Calculated properties

Task: estimate the DFT-HSE06 result for the aluminum carbide Al4C3 in #186.
Answer: lattice thermal conductivity in its best direction at 300 K by the Boltzmann equation in HSE06 23.26 W/(m K)

Task: estimate the DFT-HSE06 result for stannite-type ZnCu2SiTe4 (temperature: 300).
Answer: lattice thermal conductivity in its best direction at 300 K by the Boltzmann equation in HSE06 7.77 W/(m K), mean lattice thermal conductivity with one isotope of each element at 300 K by the Boltzmann equation in HSE06 7.39 W/(m K), share of the heat-carrying phonons' scattering that is by four-phonon collisions at 300 K by the Boltzmann equation in HSE06 15.0 %, free path beyond which half of the heat is carried at 300 K by the Boltzmann equation in HSE06 130.0 nm, lattice thermal conductivity along a at 300 K by the Boltzmann equation in HSE06 7.77 W/(m K) and lattice thermal conductivity along b at 300 K by the Boltzmann equation in HSE06 7.77 W/(m K)

Q: What does DFT-HSE06 give for Sr2MnSbO6 in I4/m (temperature: 300) (remark: without scattering by spins)?
A: The lattice thermal conductivity in its best direction at 300 K by the Boltzmann equation in HSE06 is 3.98 W/(m K), the mean lattice thermal conductivity with one isotope of each element at 300 K by the Boltzmann equation in HSE06 is 3.73 W/(m K), the lattice thermal conductivity along a at 300 K by the Boltzmann equation in HSE06 is 3.98 W/(m K), the lattice thermal conductivity along b at 300 K by the Boltzmann equation in HSE06 is 3.98 W/(m K) and the lattice thermal conductivity along c at 300 K by the Boltzmann equation in HSE06 is 3.21 W/(m K).

Q: What does DFT-HSE06 give for the copper magnesium tin selenide Cu2MgSnSe4 in #82?
A: The lattice thermal conductivity in its best direction at 300 K by the Boltzmann equation in HSE06 is 4.28 W/(m K).

Task: estimate the DFT-HSE06 result for SnCr2SeO8 in #65 (temperature: 300) (remark: without scattering by spins).
Answer: lattice thermal conductivity in its best direction at 300 K by the Boltzmann equation in HSE06 41.38 W/(m K), mean lattice thermal conductivity with one isotope of each element at 300 K by the Boltzmann equation in HSE06 32.28 W/(m K), lattice thermal conductivity along a at 300 K by the Boltzmann equation in HSE06 32.20 W/(m K), lattice thermal conductivity along b at 300 K by the Boltzmann equation in HSE06 20.06 W/(m K) and lattice thermal conductivity along c at 300 K by the Boltzmann equation in HSE06 41.38 W/(m K)

Task: estimate the DFT-HSE06 result for the cobalt aluminum oxide CoAl3O6 in #146.
Answer: lattice thermal conductivity in its best direction at 300 K by the Boltzmann equation in HSE06 38.12 W/(m K)

In the lab, Ba3GeO (Pnma) shows a thermal conductivity of 0.77 W/(m K) (polycrystal, 80.4% dense, 300 K, less the electrons' part, laser flash).
Q: What does DFT-HSE06 give for inverse perovskite Ba3GeO in #62 (temperature: 300)?
A: The lattice thermal conductivity in its best direction at 300 K by the Boltzmann equation in HSE06 is 1.12 W/(m K), the mean lattice thermal conductivity with one isotope of each element at 300 K by the Boltzmann equation in HSE06 is 1.09 W/(m K), the share of the heat-carrying phonons' scattering that is by four-phonon collisions at 300 K by the Boltzmann equation in HSE06 is 11.6 %, the free path beyond which half of the heat is carried at 300 K by the Boltzmann equation in HSE06 is 8.8 nm, the lattice thermal conductivity along a at 300 K by the Boltzmann equation in HSE06 is 1.03 W/(m K) and the lattice thermal conductivity along b at 300 K by the Boltzmann equation in HSE06 is 1.10 W/(m K).

Q: What does HSE06+D3 give for orthorhombic SiSe2 (temperature: 300)?
A: The lattice thermal conductivity in its best direction at 300 K by the Boltzmann equation in HSE06 is 16.54 W/(m K), the mean lattice thermal conductivity with one isotope of each element at 300 K by the Boltzmann equation in HSE06 is 6.63 W/(m K), the share of the heat-carrying phonons' scattering that is by four-phonon collisions at 300 K by the Boltzmann equation in HSE06 is 17.5 %, the free path beyond which half of the heat is carried at 300 K by the Boltzmann equation in HSE06 is 21.3 nm, the lattice thermal conductivity along a at 300 K by the Boltzmann equation in HSE06 is 1.23 W/(m K) and the lattice thermal conductivity along b at 300 K by the Boltzmann equation in HSE06 is 1.16 W/(m K).

Q: What does DFT-HSE06 give for the lanthanum palladium oxide La2Pd2O7 in #227 (temperature: 300)?
A: The lattice thermal conductivity in its best direction at 300 K by the Boltzmann equation in HSE06 is 9.12 W/(m K), the mean lattice thermal conductivity with one isotope of each element at 300 K by the Boltzmann equation in HSE06 is 9.20 W/(m K), the share of the heat-carrying phonons' scattering that is by four-phonon collisions at 300 K by the Boltzmann equation in HSE06 is 11.7 %, the free path beyond which half of the heat is carried at 300 K by the Boltzmann equation in HSE06 is 76.4 nm, the lattice thermal conductivity along a at 300 K by the Boltzmann equation in HSE06 is 9.12 W/(m K) and the lattice thermal conductivity along b at 300 K by the Boltzmann equation in HSE06 is 9.12 W/(m K).

Task: estimate the DFT-HSE06 result for LuMoO4 in C2/c (temperature: 300) (remark: without scattering by spins).
Answer: lattice thermal conductivity in its best direction at 300 K by the Boltzmann equation in HSE06 5.78 W/(m K), mean lattice thermal conductivity with one isotope of each element at 300 K by the Boltzmann equation in HSE06 5.27 W/(m K), lattice thermal conductivity along a at 300 K by the Boltzmann equation in HSE06 5.55 W/(m K), lattice thermal conductivity along b at 300 K by the Boltzmann equation in HSE06 4.42 W/(m K) and lattice thermal conductivity along c at 300 K by the Boltzmann equation in HSE06 5.71 W/(m K)

Q: What does DFT-HSE06 give for Be2TeSe in #122?
A: The lattice thermal conductivity in its best direction at 300 K by the Boltzmann equation in HSE06 is 46.78 W/(m K) and the rise in the lattice thermal conductivity in HSE06 at 300 K with one isotope of each element is 63.7 %.

Task: estimate the DFT-HSE06 result for the gadolinium copper oxide Gd3CuO6 in #2 (temperature: 300) (remark: without scattering by spins).
Answer: lattice thermal conductivity in its best direction at 300 K by the Boltzmann equation in HSE06 4.13 W/(m K), mean lattice thermal conductivity with one isotope of each element at 300 K by the Boltzmann equation in HSE06 3.61 W/(m K), lattice thermal conductivity along a at 300 K by the Boltzmann equation in HSE06 4.04 W/(m K), lattice thermal conductivity along b at 300 K by the Boltzmann equation in HSE06 3.67 W/(m K) and lattice thermal conductivity along c at 300 K by the Boltzmann equation in HSE06 2.99 W/(m K)

Task: estimate the DFT-HSE06 result for Al4ZnAs4S in #160.
Answer: lattice thermal conductivity in its best direction at 300 K by the Boltzmann equation in HSE06 21.55 W/(m K)

Q: What does DFT-HSE06 give for In4CdAs4Se in #160 (temperature: 300) (remark: k-mesh untested)?
A: The lattice thermal conductivity in its best direction at 300 K by the Boltzmann equation in HSE06 is 11.92 W/(m K), the mean lattice thermal conductivity with one isotope of each element at 300 K by the Boltzmann equation in HSE06 is 11.01 W/(m K), the lattice thermal conductivity along a at 300 K by the Boltzmann equation in HSE06 is 11.92 W/(m K), the lattice thermal conductivity along b at 300 K by the Boltzmann equation in HSE06 is 11.92 W/(m K) and the lattice thermal conductivity along c at 300 K by the Boltzmann equation in HSE06 is 8.95 W/(m K).

Task: estimate the DFT-HSE06 result for Na3BiO4 in P2/c.
Answer: lattice thermal conductivity in its best direction at 300 K by the Boltzmann equation in HSE06 3.01 W/(m K)

Task: estimate the DFT-HSE06 result for the zinc tin oxide Zn2Sn3O8 in #12 (temperature: 300).
Answer: lattice thermal conductivity in its best direction at 300 K by the Boltzmann equation in HSE06 24.35 W/(m K), mean lattice thermal conductivity with one isotope of each element at 300 K by the Boltzmann equation in HSE06 19.45 W/(m K), share of the heat-carrying phonons' scattering that is by four-phonon collisions at 300 K by the Boltzmann equation in HSE06 4.7 %, free path beyond which half of the heat is carried at 300 K by the Boltzmann equation in HSE06 158.7 nm, lattice thermal conductivity along a at 300 K by the Boltzmann equation in HSE06 12.10 W/(m K) and lattice thermal conductivity along b at 300 K by the Boltzmann equation in HSE06 22.01 W/(m K)